Simulation summary

Task: estimate the DFT-r2SCAN result for YAG (Y3Al5O12) (Ia-3d).
Answer: ΔEf -3.58 eV per atom
In experiments on it, the formation enthalpy is -7177 kJ/mol (298 K, calorimetry).

Task: estimate the DFT-r2SCAN result for AuSb6 (R-3).
Answer: ΔEf 0.03 eV per atom

Q: What does DFT-r2SCAN give for YbAgSn (P-6m2)?
A: The ΔEf is -0.58 eV per atom.

Task: estimate the DFT-r2SCAN result for skutterudite CeRu4P12.
Answer: ΔEf -0.77 eV per atom

Q: What does DFT-r2SCAN give for RbMoO3Cl (Cm)?
A: The ΔEf is -2.08 eV per atom.

Q: What does DFT-r2SCAN give for YbGa (Pm-3m)?
A: The ΔEf is -0.61 eV per atom.

Task: estimate the DFT-r2SCAN result for LiIr (P-6m2).
Answer: ΔEf -0.26 eV per atom

Q: What does PBE0 give for NaNbSi2O7·3H2O (P1)?
A: The ΔEf is -1.97 eV per atom.